First-principles data

At the optB88-vdW level, the neutral oxygen interstitial in RbTaSBr4 (C2, #5) (28-atom cell) shows a calculated widest band gap in the vicinity of the Fermi level of 1.327 eV and a calculated ε(lowest unoccupied) − ε(highest occupied) of 1.327 eV. According to vdW-DF-C09, a tin substitutional on cadmium in MgCdZn2O4 (R3m, #160) (1 in 4) has a calculated widest band gap in the vicinity of the Fermi level of 0.674 eV and a calculated ε(lowest unoccupied) − ε(highest occupied) of 0.674 eV. At the r2SCANh level, As substituting for Sb (site 8 of 8) in InGa7Sb8 (Cm) (1 in 24) shows a calculated widest band gap in the vicinity of the Fermi level of 0.492 eV and a calculated ε(lowest unoccupied) − ε(highest occupied) of 0.492 eV. According to HISS, a sulfur substitutional on oxygen (next to 1 W) in wolframite-type MgWO4 (1 in 16) has a calculated widest band gap in the vicinity of the Fermi level of 4.029 eV and a calculated ε(lowest unoccupied) − ε(highest occupied) of 4.029 eV. Measurements on undoped MgWO4 (wolframite, monoclinic, P2/c) find a band gap of 4.06 eV. At the HSE06 level, Mg2Zn2S3Se (Pm, #6) shows a calculated widest band gap in the vicinity of the Fermi level of 3.380 eV and a calculated ε(lowest unoccupied) − ε(highest occupied) of 3.380 eV. According to DD-RSH-CAM, Bi substituting for Ni in Ni2GeO4 (Fd-3m) (1 in 8) (remark: doubtful: the moment doesn't fit the electron count, so bands are partly filled on this k-mesh) has a calculated widest band gap in the vicinity of the Fermi level of 2.688 eV, a calculated ε(lowest unoccupied) − ε(highest occupied) of 0.000 eV, a net magnetic moment of the simulation cell (spin only) of 13.75 μ_B and a highest spin moment of any atom of 1.850 μ_B. At the LDA level, MgZnIn4O8 (R3m, #160) shows a calculated widest band gap in the vicinity of the Fermi level of 1.154 eV and a calculated ε(lowest unoccupied) − ε(highest occupied) of 1.154 eV. At the HSE06 level, a neutral Rb vacancy in RbKSe5 (Cm) (28-atom cell) shows a calculated widest band gap in the vicinity of the Fermi level of 1.557 eV. According to DD-RSH-CAM, KTcCl3 (Cc, #9) has a calculated widest band gap in the vicinity of the Fermi level of 5.330 eV and a calculated ε(lowest unoccupied) − ε(highest occupied) of 5.330 eV. At the MS-PBEl level, Au substituting for Si in 2H-SiC (P63mc) (1 in 36) (remark: doubtful: the moment doesn't fit the electron count, so bands are partly filled on this k-mesh) shows a calculated widest band gap in the vicinity of the Fermi level of 1.438 eV and a calculated ε(lowest unoccupied) − ε(highest occupied) of 0.000 eV. When undoped SiC (2H, P63mc) is measured, the band gap is 3.3 eV (298 K, indirect, approximate). According to WC, InAl2As3 (Pmn2_1, #31) has a calculated widest band gap in the vicinity of the Fermi level of 0.780 eV and a calculated ε(lowest unoccupied) − ε(highest occupied) of 0.780 eV. At the HSE06 level, a neutral In vacancy (site 1 of 2) in In3GaAl2Sb6 (P2) (24-atom cell) shows a calculated widest band gap in the vicinity of the Fermi level of 0.509 eV and a calculated ε(lowest unoccupied) − ε(highest occupied) of 0.000 eV. According to LDA, Sb substituting for Si in Cs2SiF6 (Fm-3m) (1 in 4) (remark: doubtful) has a calculated widest band gap in the vicinity of the Fermi level of 3.938 eV. At the DD-RSH-CAM level, a neutral beryllium self-interstitial in ordered BeSe0.5Te0.5 (P-4m2, #115) (32-atom cell) shows a calculated widest band gap in the vicinity of the Fermi level of 1.488 eV and a calculated ε(lowest unoccupied) − ε(highest occupied) of 0.000 eV. According to HSE06, a neutral zirconium-on-tin antisite defect in a sheet of ZrSn2Se6 (36-atom cell) has a calculated widest band gap in the vicinity of the Fermi level of 0.989 eV and a calculated ε(lowest unoccupied) − ε(highest occupied) of 0.989 eV. According to WC, SrScAgSSe2 (Cmcm) has a calculated widest band gap in the vicinity of the Fermi level of 0.930 eV and a calculated ε(lowest unoccupied) − ε(highest occupied) of 0.930 eV. According to PBE0, Ti2Fe3Sb2 (R3m) has a calculated widest band gap in the vicinity of the Fermi level of 2.437 eV and a calculated ε(lowest unoccupied) − ε(highest occupied) of 2.437 eV. At the r2SCAN+D3(BJ) level, a neutral missing oxygen atom (site 1 of 4) in NaScAs2O7 (C2, #5) (33-atom cell) shows a calculated widest band gap in the vicinity of the Fermi level of 2.973 eV and a calculated ε(lowest unoccupied) − ε(highest occupied) of 2.973 eV. At the DD-PBE0 level, CaO shows a calculated widest band gap in the vicinity of the Fermi level of 6.391 eV and a calculated ε(lowest unoccupied) − ε(highest occupied) of 6.391 eV. Experiment gives it a band gap of 7.0 eV. At the HSE06 level, a germanium substitutional on nitrogen (4-fold site) in low-pressure Mg3BN3 (1 in 18) shows a calculated widest band gap in the vicinity of the Fermi level of 0.682 eV, a net magnetic moment of the simulation cell (spin only) of 1 μ_B and a highest spin moment of any atom of 0.314 μ_B. According to HSE06, CsNa2H3 (Immm, #71) has a calculated widest band gap in the vicinity of the Fermi level of 3.880 eV and a calculated ε(lowest unoccupied) − ε(highest occupied) of 3.880 eV. According to r2SCAN, a neutral missing cadmium atom (site 2 of 3) in Cd3HgZn3S7 (R3m, #160) (42-atom cell) (remark: doubtful: the moment doesn't fit the electron count, so bands are partly filled on this k-mesh) has a calculated widest band gap in the vicinity of the Fermi level of 1.215 eV and a calculated ε(lowest unoccupied) − ε(highest occupied) of 0.000 eV. According to DD-r2SCANH, a selenium substitutional on germanium in ilmenite-type MgGeO3 (R-3, #148) (1 in 8) has a calculated widest band gap in the vicinity of the Fermi level of 5.396 eV and a calculated ε(lowest unoccupied) − ε(highest occupied) of 5.396 eV. Experiment gives undoped MgGeO3 (Pbca) an optical gap of 5.68 eV (polycrystal, 295 K, diffuse reflectance). According to HSE06, a neutral missing mercury atom (site 2 of 6) in Hg6SSe5 (Cm, #8) (24-atom cell) has a calculated widest band gap in the vicinity of the Fermi level of 0.319 eV and a calculated ε(lowest unoccupied) − ε(highest occupied) of 0.000 eV.